First-principles data

Mo4Ni3Al5B4 in Pmmm, orthorhombic by a learned potential, at 300 K with vibrations, on a structure that the potential relaxed and DFT didn't -> volume at 300 K with vibrations by a learned potential 11.59 Å³ per atom
KMgAsO3 in P213, cubic by a learned potential, at 300 K with vibrations, on a structure that the potential relaxed and DFT didn't -> volume at 300 K with vibrations by a learned potential 15.22 Å³ per atom
BaRh4Sb12 in Im-3, cubic by a learned potential, at 300 K with vibrations, on a structure that the potential relaxed and DFT didn't -> volume at 300 K with vibrations by a learned potential 24.04 Å³ per atom
Hg3In4 in I-43d, cubic by a learned potential, at 300 K with vibrations, on a structure that the potential relaxed and DFT didn't -> volume at 300 K with vibrations by a learned potential 25.54 Å³ per atom
tin niobate in C2/c, monoclinic by a learned potential, at 300 K with vibrations, on a structure that the potential relaxed and DFT didn't -> volume at 300 K with vibrations by a learned potential 12.86 Å³ per atom; vs expt.: volume = 12.87 Å³/atom (diffraction)
CeCo2B6 in Immm, orthorhombic by a learned potential, at 300 K with vibrations, on a structure that the potential relaxed and DFT didn't -> volume at 300 K with vibrations by a learned potential 9.02 Å³ per atom
MgPd6CuB in F-43m, cubic by a learned potential, at 300 K with vibrations, on a structure that the potential relaxed and DFT didn't -> volume at 300 K with vibrations by a learned potential 14.01 Å³ per atom
Y2Ag2Sn in P4/mbm, tetragonal by a learned potential, at 300 K with vibrations, on a structure that the potential relaxed and DFT didn't -> volume at 300 K with vibrations by a learned potential 23.47 Å³ per atom
Pd2Al in Pnma, orthorhombic by a learned potential, at 300 K with vibrations, on a structure that the potential relaxed and DFT didn't -> volume at 300 K with vibrations by a learned potential 14.22 Å³ per atom
Y2ScIr in Pnma, orthorhombic by a learned potential, at 300 K with vibrations, on a structure that the potential relaxed and DFT didn't -> volume at 300 K with vibrations by a learned potential 25.02 Å³ per atom
LiY2Pd2 in P4/mbm by a learned potential, at 300 K with vibrations, on a structure that the potential relaxed and DFT didn't -> volume at 300 K with vibrations by a learned potential 21.79 Å³ per atom
La3TiSb5 in P63/mcm, hexagonal by a learned potential, at 300 K with vibrations, on a structure that the potential relaxed and DFT didn't -> volume at 300 K with vibrations by a learned potential 27.43 Å³ per atom
Dy3Hg3Sn2 in Cmcm, orthorhombic by a learned potential, at 300 K with vibrations, on a structure that the potential relaxed and DFT didn't -> volume at 300 K with vibrations by a learned potential 24.78 Å³ per atom
Cu8P in I4/mmm by a learned potential, at 300 K with vibrations, on a structure that the potential relaxed and DFT didn't -> volume at 300 K with vibrations by a learned potential 11.91 Å³ per atom
TbTeBr in Pnma, orthorhombic by a learned potential, at 300 K with vibrations, on a structure that the potential relaxed and DFT didn't -> volume at 300 K with vibrations by a learned potential 26.95 Å³ per atom
BaMg2Sb2 in P-3m1 by a learned potential, at 300 K with vibrations, on a structure that the potential relaxed and DFT didn't -> volume at 300 K with vibrations by a learned potential 32.08 Å³ per atom; vs expt.: volume = 31.92 Å³/atom (diffraction)
La2Ru3Si5 in Ibam, orthorhombic by a learned potential, at 300 K with vibrations, on a structure that the potential relaxed and DFT didn't -> volume at 300 K with vibrations by a learned potential 17.30 Å³ per atom
Ba2Au17 in R-3m, rhombohedral by a learned potential, at 300 K with vibrations, on a structure that the potential relaxed and DFT didn't -> volume at 300 K with vibrations by a learned potential 19.81 Å³ per atom
Li5Pd4Zn2Ga7 in P-3m1, trigonal by a learned potential, at 300 K with vibrations, on a structure that the potential relaxed and DFT didn't -> volume at 300 K with vibrations by a learned potential 14.40 Å³ per atom
Sr3Mg3CuHg2 in P-62m, hexagonal by a learned potential, at 300 K with vibrations, on a structure that the potential relaxed and DFT didn't -> volume at 300 K with vibrations by a learned potential 28.29 Å³ per atom
TbPd2SiP in I4mm by a learned potential, at 300 K with vibrations, on a structure that the potential relaxed and DFT didn't -> volume at 300 K with vibrations by a learned potential 16.57 Å³ per atom
NiAlSi2P4 in I-42m, tetragonal by a learned potential, at 300 K with vibrations, on a structure that the potential relaxed and DFT didn't -> volume at 300 K with vibrations by a learned potential 17.94 Å³ per atom
LuVC2 in P63/mmc, hexagonal by a learned potential, at 300 K with vibrations, on a structure that the potential relaxed and DFT didn't -> volume at 300 K with vibrations by a learned potential 11.51 Å³ per atom
DyPd2Cd in Fm-3m, cubic by a learned potential, at 300 K with vibrations, on a structure that the potential relaxed and DFT didn't -> volume at 300 K with vibrations by a learned potential 18.90 Å³ per atom
MoMn2B in Cmcm, orthorhombic by a learned potential, at 300 K with vibrations, on a structure that the potential relaxed and DFT didn't -> volume at 300 K with vibrations by a learned potential 10.66 Å³ per atom
perovskite potassium magnesium trifluoride in Pm-3m, cubic by a learned potential, at 300 K with vibrations, on a structure that the potential relaxed and DFT didn't -> volume at 300 K with vibrations by a learned potential 12.68 Å³ per atom; vs expt.: volume = 12.67 Å³/atom (diffraction)
TaPdAu in Pnma, orthorhombic by a learned potential, at 300 K with vibrations, on a structure that the potential relaxed and DFT didn't -> volume at 300 K with vibrations by a learned potential 16.05 Å³ per atom
Sc3P in Pnma, orthorhombic by a learned potential, at 300 K with vibrations, on a structure that the potential relaxed and DFT didn't -> volume at 300 K with vibrations by a learned potential 20.57 Å³ per atom
Li4MnZr2Br12 in C2/m, monoclinic by a learned potential, at 300 K with vibrations, on a structure that the potential relaxed and DFT didn't -> volume at 300 K with vibrations by a learned potential 26.06 Å³ per atom
Mg4Rh6AlP6 in Im-3m by a learned potential, at 300 K with vibrations, on a structure that the potential relaxed and DFT didn't -> volume at 300 K with vibrations by a learned potential 14.61 Å³ per atom
Ti3W2Ga3H in P63/mcm, hexagonal by a learned potential, at 300 K with vibrations, on a structure that the potential relaxed and DFT didn't -> volume at 300 K with vibrations by a learned potential 14.43 Å³ per atom
lanthanum in Fm-3m, cubic by a learned potential, at 300 K with vibrations, on a structure that the potential relaxed and DFT didn't -> volume at 300 K with vibrations by a learned potential 37.08 Å³ per atom; vs expt.: La (P63/mmc): volume = 37.42 Å³/atom (diffraction)